Simulation summary

compound & space group & system & theory & remark & result & lab value \\
\hline
GeInSbSe4 & I-4m2 & on the lattice of GeBiSbSe4 & PW91 & doubtful & electronic density of states near the Fermi level (within about 0.2 eV) 0.265 states/eV per atom & - \\
orthorhombic bismuth lead tantalum oxide BiPb$_{2}$TaO$_{6}$ & No. 25 & - & HSEsol & - & calculated energy band gap 2.22 eV & - \\
monoclinic titanium hafnium niobium carbide TiHf$_{2}$NbC$_{4}$ & No. 12 & biaxial ε$_{∥}$ = +1.6%, (100) plane & DFT-PBEsol & - & calculated energy band gap 0.00 eV & - \\
LiAuSn2 & P-3m1 & - & optB86b-vdW & - & electronic density of states near the Fermi level (within about 0.2 eV) 0.357 states/eV per atom; mean Fermi velocity ⟨v$_{F}$⟩ 9.527 10⁵ m/s & - \\
TaHg3 & Pm-3m & - & DFT-PBE & - & polycrystalline longitudinal elastic wave velocity v$_{l}$ 3.204 km s⁻¹; speed of sound (shear waves, polycrystal) 1.579 km s⁻¹; Debye temperature from elastic wave velocities 192.9 K & - \\
ReMo$_{3}$S$_{8}$ & Pmm2 & uniaxial strain ε = -3% along [100] & PBE+D3(BJ) & - & longest Mo bond length in the first coordination shell 2.451 Å; average transverse strain 0.671 % & - \\
HgTe & F-43m & +1.6% uniaxial strain along [110] & DFT (LDA) & - & mean atomic volume 33.3 Å^3/atom & unstrained HgTe (F-43m): volume 34.01 Å³/atom (diffraction) \\
hexagonal mercury magnesium sulfide HgMgS$_{2}$ & No. 186 & - & PET-OMAD-S (machine-learned potential) & - & mean atomic volume 23.9 Å^3/atom & - \\
rhombohedral indium gallium hydride In$_{3}$GaH$_{12}$ & No. 166 & - & HSE06@PBE & - & calculated lowest direct band-gap energy E$_{dir}$ 2.742 eV & - \\
Mo2Se3Te & P3m1 & -3% biaxial strain in the (0001) plane, other dimensions held & DFT (LDA) & - & calculated energy band gap 0.55 eV & Mo2Se3Te (alloy, P63/mmc): optical gap 1.42 eV (1 layer, photoluminescence peak) \\
CdHgS2 & Pmn21 & on the lattice of CdHgSe2 & DFT-PBE & doubtful: the gap is so narrow that the bands may be crossed or inverted & calculated lowest direct band-gap energy E$_{dir}$ 0.041 eV & - \\
MoSSe & - & 2D form, +1% equibiaxial in-plane strain & DFT-r2SCAN & - & average nearest-neighbor distance ⟨d$_{NN}$⟩ 2.452 Å; thickness d from the bottommost to the topmost atom 3.320 Å; shortest center-to-vertex distance in the Se coordination polyhedron 2.534 Å; longest Se bond length in the first coordination shell 2.543 Å & - \\
MoPt2-type VPt$_{2}$ & No. 71 & - & DFT-PBE & without LO-TO splitting & highest phonon wavenumber at q = 0 (without LO–TO splitting) 215 cm-1 & - \\
beta-AuCd & - & biaxial ε$_{∥}$ = +1%, (110) plane & PET-OMAD-S (machine-learned potential) & - & mean atomic volume 18.4 Å^3/atom & unstrained AuCd (Pm-3m): volume 18.30 Å³/atom (diffraction) \\
Zn4S2SeTe & P3m1 & - & DFT-PBE & - & mean atomic volume 23.2 Å^3/atom & - \\
hexagonal intermetallic LuPtSn & No. 189 & biaxial ε$_{∥}$ = +3%, (0001) plane & DFT-PBE & - & electronic density of states near the Fermi level (within about 0.2 eV) 0.321 states/eV per atom; average in-plane normal stress (+ tensile, − compressive) 3.368 GPa & - \\
pyrochlore yttrium hafnate & - & at a pressure of 4 GPa & SevenNet-0 (machine-learned potential) & - & wavenumber of the lowest-lying optical phonon at the Brillouin zone centre (negative if imaginary) 46.64 cm-1 & - \\
trigonal gallium aluminum nitride GaAlN$_{2}$ & No. 156 & biaxial ε$_{∥}$ = +1%, (0001) plane & PET-OMat-S (machine-learned potential) & - & total energy per atom referenced to zero strain 2.926 meV atom⁻¹; average in-plane normal stress (+ tensile, − compressive) 4.106 GPa & - \\
antiperovskite Cr$_{3}$GaN & - & - & SevenNet-0 (machine-learned potential) & - & wavenumber of the lowest-lying optical phonon at the Brillouin zone centre (negative if imaginary) 61.09 cm-1 & - \\
LaOBiS$_{2}$ & - & 2D form, -1.6% equibiaxial in-plane strain & DFT-PBE & - & average nearest-neighbor distance ⟨d$_{NN}$⟩ 2.522 Å; thickness d from the bottommost to the topmost atom 11.53 Å; shortest center-to-vertex distance in the S coordination polyhedron 2.513 Å; longest S bond length in the first coordination shell 2.847 Å & - \\
tetragonal molybdenum titanium telluride MoTiTe$_{4}$ & No. 123 & biaxial ε$_{∥}$ = -0.75%, (001) plane & vdW-DF-cx & - & magnetization M 0.34 Bohr magnetons per atom & - \\
InAl2Sb3 & Imm2 & - & DFT-PBEsol & without LO-TO splitting & highest phonon wavenumber at q = 0 (without LO–TO splitting) 307 cm-1 & - \\
TlNbS3 & Pnma & - & DFT-PBE & - & mean atomic volume 24.2 Å^3/atom & - \\
trigonal Cd$_{2}$Mg$_{6}$S$_{5}$Se$_{3}$ & No. 156 & biaxial ε$_{∥}$ = +1.5%, (0001) plane & mBJ & - & calculated lowest direct band-gap energy E$_{dir}$ 2.693 eV & - \\
triclinic K$_{2}$Li$_{8}$TaNbO$_{10}$ & No. 1 & - & DFT (LDA) & - & mean atomic volume 10.3 Å^3/atom & - \\
NdCo9Ge2 & I41/amd & - & DFT-PBE & - & mean atomic volume 12.9 Å^3/atom & - \\
Pd3NiSi8 & Pmmm & - & DFT-PBE & - & E$_{form}$ -0.22 eV atom⁻¹ & - \\
monoclinic lead zirconium tin oxide Pb$_{2}$ZrSnO$_{6}$ & No. 8 & - & MACE-MPA-0 (machine-learned potential) & - & E$_{form}$ -2.07 eV atom⁻¹ & - \\
TaNbO5 & Cm & - & DFT-PBE & - & cell parameter a 13.01 Å; b 3.859 Å; c-axis lattice parameter 3.962 Å; volumetric mass density 5.910 g/cc; average nearest-neighbor distance ⟨d$_{NN}$⟩ 1.876 Å; cell angle beta (conventional cell) 90.55 degrees & - \\
TaVO5 & Cm & - & DFT-PBEsol & - & mean atomic volume 12.9 Å^3/atom & TaVO5 (Pnma): volume 16.19 Å³/atom (diffraction) \\
V2W2CN3 & Pmm2 & +2% biaxial strain in the (001) plane & PW91 & - & electronic density of states near the Fermi level (within about 0.2 eV) 0.324 states/eV per atom; total energy per atom referenced to zero strain 18.52 meV atom⁻¹; average in-plane normal stress (+ tensile, − compressive) 14.59 GPa & - \\
tetragonal hafnium chromium carbide HfCrC$_{2}$ & No. 123 & - & DFT-PBEsol & not the ground state & electronic density of states near the Fermi level (within about 0.2 eV) 0.568 states/eV per atom; mean Fermi velocity ⟨v$_{F}$⟩ 3.098 10⁵ m/s; spin polarization near E$_{F}$ 50.91 %; G$_{Hill}$ 166.1 GPa; Young's modulus (Voigt–Reuss–Hill average) 407.1 GPa; single-crystal elastic constant C11 475.2 GPa & - \\